Within r2SCAN+D3(BJ)-ATM, Sr-site Rh (Rh$_\text{Sr}$) in antiferrodistortive SrTiO$_{3}$ (substituted fraction x = 1/8) is found to have a substitution energy E$_{sub}$ of 8.93 eV.

Within LDA, BaZnAl$_{3}$ (100) (space group I-4m2) (film 13.4 angstroms in thickness) (remark: doubtful: the k-mesh, or the interpolation on it, may be too coarse) is found to have an electronic DOS in a window of about ±0.2 eV centered on the Fermi energy of 0.469 states/eV per atom.

ordered Zr$_{0.5}$Ti$_{0.5}$O$_{2}$ (010) (space group P2/c) (film 10.2 angstroms in thickness) was studied in SevenNet-0 (machine-learned potential), where its E$_{surf}$ equals 0.53 J m⁻².

Within HSE06, InGa$_{3}$Al$_{2}$P$_{6}$ (100) (space group C2) (film 17.6 angstroms in thickness) is found to have an ionization potential of 5.91 eV.

Within SevenNet-l3i5 (machine-learned potential), the (001) surface of MgSnGe2O6 (space group C2/c) (8.0 Å film) is found to have an E$_{surf}$ of 0.79 J m⁻².

Within HISS+SOC, the (010) surface of La2AlSi (space group Pmc21) (12.1 Å film) is found to have a WF of 3.40 eV.

CaSn$_{2}$S$_{5}$ (110) (space group P-1) (film 7.7 angstroms in thickness) was studied in HISS, where its calculated E$_{g}$ equals 1.99 eV.

Within vdW-DF-C09, ZnIn$_{2}$Se$_{4}$ (space group P-42m) is found to have a c$_{44}$ of 29.01 GPa, a ν$_{H}$ of 0.300, a polycrystalline P-wave velocity of 3.588 km/s, a shear sound speed (polycrystalline) of 1.918 km/s and a Debye temperature Θ$_{D}$ from the average sound velocity of 213.7 K.

Within PBEsol, PtSe (101) (space group P4$_{2}$/m) (film 9.6 angstroms in thickness) is found to have a conduction band minimum below the vacuum level of 5.07 eV.

A neutral Ag-on-Sc antisite (next to 4 Ag and 9 Sc) in Sc4RuAg (space group P4/mmm) (24-atom cell, from the pure elements) was studied in PET-OMAD-S (machine-learned potential), where its energy of formation equals -0.05 eV.

Sc$_{3}$RhCo$_{2}$Ge$_{3}$ (010) (space group Amm2) (film 11.0 angstroms in thickness) was studied in r2SCAN, where its average nearest-neighbor distance equals 2.522 angstrom, its slab thickness d between the centres of the outermost atoms equals 9.818 angstrom and its shortest interatomic contact equals 2.354 angstrom.

Within r2SCAN, Pb-site Nb (Nb$_\text{Pb}$) in rock-salt PbS (substituted fraction x = 1/16) is found to have a substitution energy E$_{sub}$ of 1.05 eV.

Neutral Sc on the Ge site (Sc$_\text{Ge}$) in Sc$_{5}$Ge$_{2}$Te$_{2}$ (space group Cmce) (supercell of 36 atoms) was studied in HISS, where its electronic DOS in a window of about ±0.4 eV centered on the Fermi energy equals 0.611 states/eV per atom.

CsRu2P2 (space group I4/mmm) was studied in PBEsol, where its calculated E$_{g}$ equals 0.00 eV.

Within SevenNet-l3i5 (machine-learned potential), C substituting for N (site 1 of 5) in Ga7AlN5P3 (space group Pm) (1 in 10) is found to have a substitution energy E$_{sub}$ of 1.67 eV.

Mg$_{4}$GaSn$_{5}$ (101) (space group P4/mmm) (film 9.9 angstroms in thickness) was studied in HISS, where its calculated E$_{g}$ equals 0.00 eV.

Within BLYP, CaRuSn (100) (space group P4/nmm) (film 9.0 angstroms in thickness) is found to have a WF of 3.31 eV.

Fe$_{6}$Co$_{5}$Ni (10-10) (space group P-3m1) (film 3.4 angstroms in thickness) was studied in PBEsol, where its WF equals 4.39 eV.

Within r2SCAN+D3(BJ)-ATM, O-site N (N$_\text{O}$) (site 4 of 8) in Ca$_{3}$LaTi$_{4}$O$_{12}$ (space group Pm) (substituted fraction x = 1/24) is found to have a substitution energy E$_{sub}$ of 3.15 eV.

Pt substituting for Rh (site 2 of 3) in Mg4FeRh5 (space group P4/mmm) (20% Pt) was studied in PBEsol+DMFT, where its maximum long-time d-shell magnetic moment in the paramagnetic phase equals 2.821 Bohr magnetons and its largest instantaneous d-electron local moment equals 2.965 Bohr magnetons.

TiAgAuGa (space group P4/nmm) was studied in PBEsol, where its formation energy from the elements equals -0.18 eV atom⁻¹.

Within PBEsol, neutral Se on the Sb site (Se$_\text{Sb}$) in In$_{3}$SbSe$_{2}$ (space group I4/mmm) (supercell of 30 atoms) is found to have an electronic DOS in a window of about ±0.4 eV centered on the Fermi energy of 0.323 states/eV per atom.

NbSn$_{2}$TeS$_{3}$Se$_{2}$ (space group Cm) was studied in r2SCAN, where its electronic DOS in a window of about ±0.4 eV centered on the Fermi energy equals 0.252 states/eV per atom.

Within HSE06, LaCoAl$_{6}$ (space group P4/mmm) is found to have an electronic DOS in a window of about ±0.4 eV centered on the Fermi energy of 0.284 states/eV per atom.

Within WC, Sc$_{5}$HfZn$_{6}$ (010) (space group Cmmm) (film 14.0 angstroms in thickness) is found to have an electronic DOS in a window of about ±0.2 eV centered on the Fermi energy of 1.116 states/eV per atom.

Within EAM (force field), CoPt$_{6}$Ni$_{5}$ (space group Cmmm) is found to have a K$_{0}$ of 217 GPa.

Within HSE06, Ta$_{2}$NbSiC$_{4}$ (11-20) (space group P3m1) (film 8.2 angstroms in thickness) is found to have a calculated E$_{g}$ of 0.00 eV.

Within MEAM (force field), PdNi$_{2}$ (space group P-3m1) is found to have a cell volume per atom of 12.5 Å^3/atom.

Within PBEsol, InAlO$_{3}$ (space group R3) is found to have a lattice parameter a of 5.090 angstrom and a lattice constant c of 14.94 angstrom.

CoAl (space group P2$_{1}$3) was studied in PBEsol, where its lattice parameter a equals 4.544 angstrom, its mass density equals 6.084 g cm⁻³, its average nearest-neighbor distance equals 2.357 angstrom and its shortest interatomic contact equals 2.357 angstrom. In the lab, Co0.4989Al0.4989 (alloy, B2, Pm-3m) shows a density of 6000 kg/m³ (polycrystal).

Within PBEsol, RbAg3Te2 (space group C2/m) is found to have a cell volume per atom of 27.4 Å^3/atom. Experiment gives RbAg3Te2 (C2/m) a volume of 28.47 Å³/atom (diffraction).

GeC (11-20) (space group P-6m2) (film 8.0 angstroms in thickness) was studied in r2SCAN, where its E$_{surf}$ equals 1.96 J m⁻².